Calculated properties

Pt2CaBa2 (space group No. 127); r2SCAN; bandgap calculated with spin–orbit coupling (SOC): 0.00 eV
Au9Pd4Mg11 (space group No. 65); r2SCAN; bandgap calculated with spin–orbit coupling (SOC): 0.00 eV
AlPuSiH (space group No. 187); r2SCAN; bandgap calculated with spin–orbit coupling (SOC): 0.00 eV
Ga5PtU (space group No. 123); r2SCAN; bandgap calculated with spin–orbit coupling (SOC): 0.00 eV [expt.: band gap = 0 eV (a metal, no gap)]
YSnTe3 (space group C2/m); HSE06; bandgap calculated with spin–orbit coupling (SOC): 0.00 eV
Pt6IrCo (space group No. 139); r2SCAN; bandgap calculated with spin–orbit coupling (SOC): 0.00 eV
In6IrSr (space group No. 123); r2SCAN; bandgap calculated with spin–orbit coupling (SOC): 0.00 eV
Cu3AsTe4 (space group No. 121); HSE06; bandgap calculated with spin–orbit coupling (SOC): 0.00 eV
SnSc2P (space group No. 63); r2SCAN; bandgap calculated with spin–orbit coupling (SOC): 0.00 eV
Co2Sn3 (space group C2/c); r2SCAN; bandgap calculated with spin–orbit coupling (SOC): 0.00 eV
Ir4Fe2Y3 (space group No. 2); r2SCAN; bandgap calculated with spin–orbit coupling (SOC): 0.00 eV
UFeGeN (space group P4/nmm); r2SCAN; bandgap calculated with spin–orbit coupling (SOC): 0.00 eV
Y2ScSnC (space group P4/mmm); r2SCAN; bandgap calculated with spin–orbit coupling (SOC): 0.00 eV
LaNiSb (space group P63mc); HSE06; bandgap calculated with spin–orbit coupling (SOC): 0.00 eV
Sr5In2Bi6 (space group Pbam); r²SCAN+rVV10; bandgap calculated with spin–orbit coupling (SOC): 0.00 eV
La5Ge2Sb (space group No. 140); r2SCAN; bandgap calculated with spin–orbit coupling (SOC): 0.00 eV
YLaTeSe (space group No. 160); HSE06; bandgap calculated with spin–orbit coupling (SOC): 0.00 eV
SiBiP (space group P3m1); HSE06; bandgap calculated with spin–orbit coupling (SOC): 0.00 eV
AuP3 (space group No. 59); HSE06; bandgap calculated with spin–orbit coupling (SOC): 0.00 eV
In2BaSb2 (space group No. 166); HSE06; bandgap calculated with spin–orbit coupling (SOC): 0.14 eV
AuAgTe (space group No. 216); HSE06; bandgap calculated with spin–orbit coupling (SOC): 0.00 eV
AuPdCa (space group No. 74); r2SCAN; bandgap calculated with spin–orbit coupling (SOC): 0.00 eV
Pb3Eu5 (space group No. 140); r2SCAN; bandgap calculated with spin–orbit coupling (SOC): 0.00 eV
SrPt2SbAs (space group P4/nmm); r2SCAN; bandgap calculated with spin–orbit coupling (SOC): 0.00 eV